First-principles data

crystal	space group	system	theory	remark	result	lab value
RuBi2	Pnnm	-	r2SCAN	-	near-Fermi-level density of states (DOS, window half-width ≈ 0.2 eV) 0.144 states/eV per atom; Voigt–Reuss–Hill shear modulus 63.77 GPa; VRH Young's modulus 158.6 GPa; Voigt-Reuss-Hill Poisson ratio ν_VRH 0.243; isotropic aggregate V_P 3.972 km/s; polycrystalline transverse sound velocity 2.314 km/s	-
EuLaZn5Sn	Cmcm	-	PBE+U	-	ΔH_f -0.41 eV atom⁻¹	-
Cd2PI	R3m	under biaxial strain of +1.5% in the (0001) plane	PBEsol	doubtful: the gap is so narrow that the bands may be crossed or inverted	theoretical electronic band gap 0.06 eV	-
In2AlN3	I-4m2	-	PBE	-	theoretical direct band gap 0.412 eV	-
tin(II) oxide	Cmc21	-	GW (G0W0 from PBE)	-	theoretical direct band gap 2.049 eV	SnO (P4/nmm): smallest direct gap 2.27 eV
HgCdS2	P4/mmm	-	r2SCAN	-	near-Fermi-level density of states (DOS, window half-width ≈ 0.2 eV) 0.195 states/eV per atom; average electron speed at the Fermi level 4.836 10⁵ m/s	-
SrCrO2	P4/mmm	-	PBE	-	volume 13.7 Å³/atom	-
columbite titanium(IV) oxide	-	-	PBEsol0	-	theoretical electronic band gap 4.90 eV	TiO2 (Pbcn): optical gap 3.18 eV (nanostructure, roughly, taken as an indirect gap, at an unstated temperature, by EELS and diffuse reflectance, on a nanocrystalline powder)
Sc4AlN5	C2/m	-	r2SCAN	-	theoretical direct band gap 1.711 eV	-
Sn2BiTaO6	Amm2	-	HSE06@PBE	-	theoretical direct band gap 3.208 eV	-
Mg2CdSn5O8	Pm	-	r²SCAN+D3(BJ)	doubtful: the gap is so narrow that the bands may be inverted	CBM effective mass 0.47 m_e	-
TaMoSe4	-	two-dimensional crystal, isotropic in-plane strain of +2.4%	MS2	-	WF 5.63 eV	-
InGaTe2	P-6m2	-	PBE+D3(BJ)	-	K_0 25 GPa	-
Ga3PAsSb	Cm	constrained to the In3PAsSb lattice	PBEsol	-	mean nearest-neighbour distance 2.595 angstrom; mean bond length between the Ga site and its 4 nearest neighbours 2.671 angstrom	-
TaCo6Ge6	P6/mmm	-	r2SCAN	-	ΔH_f -0.09 eV atom⁻¹	-
TiReS4	P-6m2	constrained to the WReS4 lattice	PBE	-	total magnetic moment per atom 0.10 μ_B/atom	-
Sr3Ni2O5	Cm	-	PBE+U	-	ΔH_f -2.22 eV atom⁻¹	-
Pd4GeSi	P-6	-	PET-OMAD-S (machine-learned potential)	-	K_0 176 GPa	-
Sc2In2AlN5	R3m	-2.25% uniaxial strain along [0001], other dimensions held	PET-OMAD-S (machine-learned potential)	-	E_strain 7.224 meV per atom; tension-positive uniaxial stress -9.328 GPa	-
Cd4ZnHgTe6	Pm	+2.25% axial strain along [010] at fixed cross-section	r2SCAN	-	mean nearest-neighbour distance 2.793 angstrom; d_min(Te–first shell) 2.670 angstrom; largest Te–ligand distance in the first coordination shell 2.883 angstrom	-
ScZrRu3Ni3	P-4m2	at 5 gigapascals	PET-MAD-S 1.6 (machine-learned potential)	-	volume 13.6 Å³/atom	-
Fe3Co	Cmmm	uniaxial strain ε = +3% along [010]	SevenNet-l3i5 (machine-learned potential)	-	volume 11.4 Å³/atom	-
MoZr2TiSi8	Amm2	-	PBEsol	-	near-Fermi-level density of states (DOS, window half-width ≈ 0.4 eV) 0.452 states/eV per atom	-
Ge3Sn2C3	P3m1	at 6 GPa	PBEsol	-	near-Fermi-level density of states (DOS, window half-width ≈ 0.2 eV) 0.309 states/eV per atom	-
carborundum	R-3m	uniaxial strain ε = +1.6% along [11-20]	GFN1-xTB (tight binding)	-	softest optical mode frequency at q = 0 (negative if unstable) 201.3 cm-1	-
Al3Hf2C2N3	Imm2	-	r2SCAN	-	volume 10.3 Å³/atom	-
LaOH	Fddd	at 3 gigapascals	optB88-vdW	-	theoretical electronic band gap 2.18 eV	-
Hf4ZrC4O	R3m	-	MACE-MPA-0 (machine-learned potential)	-	K_0 256 GPa	-
LiYSe2	R-3m	-	PET-OMat-S (machine-learned potential)	-	volume 23.3 Å³/atom	-
Ga2AlPAs2	Imm2	uniaxial strain ε = +1.2% along [001]	PBE	-	E_strain 0.776 meV per atom; tension-positive uniaxial stress 0.963 GPa	-
copper dibromide	C2/m	under biaxial strain of +1.6% in the (001) plane	r²SCAN+D3(BJ)	-	near-Fermi-level density of states (DOS, window half-width ≈ 0.2 eV) 0.704 states/eV per atom; average electron speed at the Fermi level 3.327 10⁵ m/s; E_strain 2.362 meV per atom; mean biaxial stress (tension positive) 0.990 GPa	-
SnMgSe2	R-3m	-	PBEsol	-	lattice constant a 4.048 angstrom; c-axis length 19.98 angstrom; crystal density 5.287 g/cc; mean nearest-neighbour distance 2.821 angstrom	-